Computed values

r²SCAN+rVV10 with HSE06 band edges predicts that a fcc Rh(111)/cubic AlAs(111)A stack (remark: this method failed a lab check: a barrier's change between two metals on one substrate) has a Schottky barrier Φn of 1.12 eV and a Schottky barrier Φp of 0.86 eV.
HSE06 gives cubic AlSb(100)/cubic CdSe(100), fit 3 (remark: this method missed its lab check) a barrier height for electrons going from CdSe to AlSb of 1.11 eV.
r²SCAN+rVV10 with HSE06 band edges gives a trigonal TiTe2(0001)/orthorhombic ScAlN2(010) [wurtzite (10-10)] stack (remark: this method failed a lab check: a barrier's change between two metals on one substrate) a Schottky barrier Φn of 3.42 eV and a Schottky barrier Φp of 0.79 eV.
r²SCAN+rVV10 predicts that δ-Ni2Si(101) with an orthorhombic SrSn(010) overlayer has an interface separation energy of 1.63 J m⁻², a closest atomic contact across the interface of 2.65 angstrom and a Φ(SrSn) − Φ(Ni2Si) of -2.75 eV.
HSE06 predicts that AgAlSe2 in I-42d, No. 122 has an electronic band gap calculated with SOC of 2.32 eV. Experiment gives it a band gap of 2.55 eV.
HSE06 predicts that Y in place of Ti at the interface of C49-TiSi2(021) on Si(110) (1.19×10¹⁴ per cm²) (remark: an idealized interface; the same calculation in r2SCAN failed its lab check) has a ΔφBn, doped minus clean interface of -0.03 eV.
r²SCAN predicts that the Sc3Si5/CdTe(001) metal-semiconductor junction has an interfacial energy γ of -0.29 J m⁻².
r²SCAN+rVV10 gives Ca(111) on TiO2-ended SrTiO3(001) (cubic perovskite structure) (remark: this method failed its lab check) a work of interfacial separation per unit area of 2.71 J m⁻², a Wad (capped at 2γ_metal) of 1.12 J m⁻² and a contact angle θ of 0 degrees.
r²SCAN+rVV10 with HSE06 band edges predicts that a cubic LaZn(100)/cubic TiNiSn(100) stack (remark: this method failed a lab check: a barrier's change between two metals on one substrate) has a Schottky barrier Φn of -0.03 eV and a Schottky barrier Φp of 0.62 eV.
r²SCAN predicts that the Au/W interface has an interface energy of 1.269 J m⁻² and an ideal work of adhesion of 3.149 J m⁻².
r²SCAN with HSE06 band edges gives the ReB2/6H-SiC(000-1) metal-semiconductor junction (remark: this method failed its lab check) a Schottky barrier Φn of 0.71 eV and a Schottky barrier Φp of 2.20 eV.
r²SCAN+rVV10 predicts that tetragonal WSi2(001) with a cubic LaAlO3(110) overlayer, which rearranged (remark: this method missed its lab check) has an out-of-plane electronic dielectric constant of the film of 4.48.
r²SCAN+rVV10 gives tetragonal WSi2(001) with a hexagonal TiSe(10-10) overlayer an interface separation energy of 1.80 J m⁻², a closest atomic contact across the interface of 2.28 angstrom and a Φ(TiSe) − Φ(WSi2) of -0.65 eV.
HSE06 + spin-orbit coupling predicts that Si0.5625Ge0.4375/Si on Si(110) has a barrier height for electrons going from Si0.5625Ge0.4375 to Si of -0.100 eV, a barrier height for holes going from Si0.5625Ge0.4375 to Si of 0.471 eV, a theoretical bandgap of Si0.5625Ge0.4375 of 0.752 eV and a theoretical bandgap of Si of 1.123 eV.
r²SCAN+rVV10 with HSE06 band edges gives a cubic ThN(100)/rock-salt NiO(100) stack (remark: this method failed a lab check: a barrier's change between two metals on one substrate) a Schottky barrier Φn of 2.47 eV and a Schottky barrier Φp of 2.15 eV.
r²SCAN gives the a-Y0.7Ti0.3O1.65/4H-SiC insulator-semiconductor interface (remark: a learned potential made the glass) a density ρ of the insulating film of 4.665 g/cc and a gate dielectric optical permittivity ε_opt of 4.083.
r²SCAN+rVV10 predicts that cubic InAs(110) with a NaCl-type NaH(100) overlayer has an interface separation energy of 0.44 J m⁻², a closest atomic contact across the interface of 1.84 angstrom and an interfacial dipole energy of -1.96 eV.
r²SCAN+rVV10 predicts that chalcopyrite CaGeN2(110) with a CaFe2O4-type SrY2O4(100) overlayer has an interface separation energy of 1.28 J m⁻², a closest atomic contact across the interface of 1.93 angstrom and an interfacial dipole energy of -1.54 eV.
r²SCAN predicts that NiSi(212)/Si(001) interface with Sn substituted for Si (0.56×10¹⁴/cm²) (remark: an idealized interface; this method failed its lab check) has a ΔφBn, doped minus clean interface of -0.02 eV.
r²SCAN gives HfIr3 on AlN(10-10) an interfacial energy γ of 2.28 J m⁻².
r²SCAN+rVV10 gives arsenene monolayer supported on TiSe2 an unrelaxed work of separation W_sep of 0.307 J m⁻², an interface distance d of 3.14 angstrom, a contact work function of 5.537 eV and a sheet-induced vacuum level shift of -0.272 eV.
r²SCAN+rVV10 predicts that fluorite-type NiSi2(110) with an orthorhombic Cu3Sn(100) overlayer has an interface separation energy of 2.00 J m⁻², a closest atomic contact across the interface of 2.34 angstrom and a Φ(Cu3Sn) − Φ(NiSi2) of 0.02 eV.
r²SCAN+rVV10 predicts that orthorhombic Ag2GeO3(010) with an orthorhombic W2C(010) overlayer (remark: this method failed a lab check: work of separation) has an interface separation energy of 3.29 J m⁻².
r²SCAN+rVV10 gives P63/mmc Nb2GaC(0001) on Fm-3m BaO(100) (remark: this method failed a lab check: work of separation) an interface separation energy of 1.16 J m⁻².